| Formula | Symmetry | System | Method | Calculated widest gap near the Fermi level [eV] | Calculated gap between filled and empty levels [eV] | experiment |
|---|---|---|---|---|---|---|
| monoclinic lanthanum niobate | - | Y at the La position, 1-in-4 replacement | DFT-PBEsol | 3.574 | 3.574 | undoped LaNbO4 (monoclinic fergusonite, C2/c): band gap 4.35 eV (powder, UV-vis diffuse reflectance) |
| Cd1 S4 Se2 Zn5 | Pm, no. 6 | - | RS-DDH | 2.821 | 2.821 | - |
| Ga3 In9 Sb1 Se11 | Cm, no. 8 | two solute atoms near each other | HSE12 | 1.272 | 1.272 | - |
| Ge7 Si5 | Pm, no. 6 | - | DFT-PBEsol | 0.413 | 0.413 | - |
| As3 Ga2 In2 Sb1 | Pmm2, no. 25 | - | hybrid DFT (HSE06) | 0.375 | 0.375 | - |
| Ba2 F4 O3 W1 | Cc, no. 9 | Br at the O position (site 3 of 3), 1-in-12 replacement | optB88-vdW | 3.371 | 0.410 | - |
| F6 Ga1 Nb1 | P312, no. 149 | - | DFT-PBEsol | 3.194 | 3.194 | - |
| AgAlO2 | P63/mmc | As substituting for Al, 12.5% As | r²SCANh | 1.029 | 1.029 | undoped AgAlO2 (Pna21): band gap 2.95 eV (powder) |